Simulation summary

PBEsol gives SnCd2GeO6 [R3, rhombohedral] a volume of 11 Å³/atom.
Measurements on unstrained LaFeO3 (orthorhombic perovskite, Pnma) find a saturation moment per atom of 0.0088 μB (single crystal, in a saturating field, weak ferromagnetic moment of canted antiferromagnet, bulk). r2SCAN predicts that lanthanum ferrite (LaFeO3) [Pm-3m, cubic] (in the unit cell of LaAlO3) has a net magnetic moment of 0.7 μB/atom.
PBE gives MoW [Cmmm, orthorhombic] (remark: without LO-TO splitting) a highest zone-center phonon frequency of 242 cm-1.
r2SCAN+SOC predicts that double perovskite ReSr2LiO6 [Fm-3m, cubic] has a volume of 12 Å³/atom.
In the lab, unstrained TiO2 (Pbca) shows a volume of 10.72 Å³/atom (diffraction). MACE-MPA-0+D3(BJ) (machine-learned potential) gives brookite TiO2 [Pbca] (-0.8% biaxial strain in the (010) plane) a volume of 11 Å³/atom.
In the lab, unstrained Li3TaO4 (C2/c) shows a volume of 9.43 Å³/atom (293 K, diffraction). r2SCAN gives Li3TaO4 [Pmn21] (-0.5% uniaxial strain along [001]) a volume of 11 Å³/atom.
LDA gives rock-salt hafnium nitride [Fm-3m, cubic] ((001) plane strained biaxially by +1%) a density of states within about 0.2 eV of the Fermi level of 0.298 states/eV per atom, a mean Fermi velocity of 10.99 10⁵ m/s, an energy relative to the unstrained cell of 5.051 meV/atom and a mean in-plane stress, positive in tension of 7.253 GPa.
In the lab, AuMg (Pm-3m) shows a volume of 17.31 Å³/atom (diffraction). r2SCAN gives CsCl-type AuMg a volume of 17 Å³/atom.
PBE gives Sn2GeSiO8 [Cmm2] a formation energy of -1.8 eV/atom.
MACE-MPA-0 (machine-learned potential) predicts that Zn4PbS5 [I-4m2, tetragonal] has a lowest optical phonon at the zone centre (negative if imaginary) of 20.39 cm⁻¹.
In the lab, Pt (Fm-3m) shows a volume of 15.09 Å³/atom (diffraction). GFN1-xTB (tight binding) gives face-centered cubic platinum a volume of 17 Å³/atom.
PBE+U gives CrSbCo2O6 [Cmcm, orthorhombic] a net magnetic moment of 0.5 μB/atom.
GFN1-xTB (tight binding) predicts that Cu6Pt [R-3m, rhombohedral] ((0001) plane strained biaxially by -2%) has a volume of 14 Å³/atom.
PBEsol predicts that Cu4NbTi [Amm2, orthorhombic] ((001) plane strained biaxially by -1%) has a volume of 13 Å³/atom.
As measured, LiF (Fm-3m) has a band gap of 13.7 eV (single crystal, optical absorption). PBEsol predicts that B1 lithium fluoride has a computed band gap of 9.1 eV.
GW (G0W0 from PBE) gives CdZnS2 [P3m1] (+4.5% biaxial strain in the (0001) plane) a computed smallest direct gap of 1.957 eV.